## CsCl-type TmCd (Pm-3m)
HSE06+D3 results
a-axis length: 3.618 Å
measured: a = 3.663 Å (CsCl type, 298 K)

## NASICON-type O12P3RbTi2
vdW-DF-cx results
second-order elastic constant C33: 226 GPa
second-order elastic constant C44: 81.6 GPa
second-order elastic constant C66: 49.2 GPa

## CsCl-type TlI (Pm-3m)
DFT-PBE results
a-axis length: 4.285 Å
measured: a = 4.18 Å (CsCl type)

## TiFe (Pm-3m)
r2SCAN0 results
local spin moment on Ti: 1.55 Bohr magnetons
local spin moment on Fe: 3.01 Bohr magnetons

## C15 ZrFe2 (Fd-3m)
LAK results
net magnetization: 1.29 Bohr magnetons per atom
measured: net moment 1.15 μB/atom (at 4.2 K, from the saturation magnetisation, on a single crystal)

## triclinic K2Mo2O7 (P-1)
revPBE+D3 results
volume per atom: 16.5 Å³/atom
measured: volume 15.79 Å³/atom (diffraction)

## Ba2SmInSe5 (Cmc21)
B3LYP results
volume per atom: 32.7 Å³/atom
measured: volume 29.67 Å³/atom (153 K, diffraction)

## orthorhombic LiMgO4V (Cmcm)
DFT-r2SCAN results
ε∞: 3.41

## CdCl2-type I2Ni
r2SCAN+D4 results
local spin moment on Ni: 1.41 Bohr magnetons
measured: ordered moment 1.6 μB (for Ni, 4.2 K, neutron diffraction)

## orthorhombic Ba2GdInSe5 (Cmc21)
r2SCANh results
remark: in its own antiferromagnetic order
net magnetization: 0.00 Bohr magnetons per atom

## orthorhombic GaNdO3 (Pnma)
PBE+D3 results
volume per atom: 11.8 Å³/atom
measured: volume 11.44 Å³/atom (diffraction)

## rhombohedral B9BaLiO15 (R-3c)
DFT-r2SCAN results
formation energy per atom: -2.69 eV per atom

## B2 CoZr (Pm-3m)
vdW-DF3-opt2 results
volume per atom: 15.7 Å³/atom
measured: volume 16.09 Å³/atom (diffraction)

## hexagonal BiClTe (P63mc)
rVV10 results
formation energy per atom: -0.68 eV per atom
measured: formation enthalpy -165 kJ/mol (give or take 0.023, at 298 K, from vapour pressures)

## rock-salt NTa
PBE+D3 results
formation energy per atom: -0.96 eV per atom
measured: NTa (phase not stated): formation enthalpy -58.2 kcal/mol (298 K)

## Mg10Si3O14(OH)4 (Pnn2)
r2SCAN+D4 results
rigidity modulus μ of the isotropic aggregate: 102 GPa
E_iso: 250 GPa
aggregate Poisson's ratio: 0.230
second-order elastic constant C11: 288 GPa
second-order elastic constant C12: 70.8 GPa
second-order elastic constant C13: 96.2 GPa
measured: Mg10Si3O14(OH)4 (superhydrous B, Pnnm): shear modulus 96.99 GPa (Hill average of single-crystal elastic constants), Poisson's ratio 0.24 (Hill average of single-crystal elastic constants)

## orthorhombic CaMn2O4 (Pbcm)
r2SCANh results
a-axis length: 3.153 Å
b: 9.943 Å
unit cell dimension c: 9.655 Å
measured: a = 3.127, b = 9.899, c = 9.627 Å (2 K, diffraction, on the paper's own axes)

## orthorhombic IrSe2 (Pnma)
BLYP results
volume per atom: 21.6 Å³/atom
measured: volume 19.35 Å³/atom (diffraction)

## alpha-P4S3 (Pnma)
DFT (LDA) results
volume per atom: 21.8 Å³/atom
measured: volume 24.29 Å³/atom (diffraction)

## tetragonal CsPb2Br5 (I4/mcm)
PBEsol, Reuss's bound at 300 K, on the crystal relaxed again in that results
compression modulus: 9 GPa
measured: bulk modulus 11.5 GPa (tetragonal layered, high-pressure diffraction)

## C40 NbSi2 (P6222)
HSEsol results
a-axis length: 4.751 Å
unit cell dimension c: 6.539 Å
measured: a = 4.819, c = 6.592 Å (hexagonal)

## P-phase NaNbO3 (Pbcm)
BLYP results
computed band gap Eg: 2.49 eV
measured: band gap 3.45 eV (orthorhombic perovskite)

## rhombohedral B4C (R-3m)
rev-vdW-DF2 results
rigidity modulus μ of the isotropic aggregate: 175 GPa
E_iso: 418 GPa
aggregate Poisson's ratio: 0.195
second-order elastic constant C11: 499 GPa
second-order elastic constant C12: 117 GPa
second-order elastic constant C13: 75.8 GPa
measured: shear modulus 186 GPa (300 K), Young's modulus 441 GPa (298 K), Poisson's ratio 0.167 (ceramic, hot-pressed)

## hexagonal Co3V (P63/mmc)
revPBE+D3 results
volume per atom: 10.4 Å³/atom
measured: Co3V (P6/mmm): volume 11.21 Å³/atom (diffraction)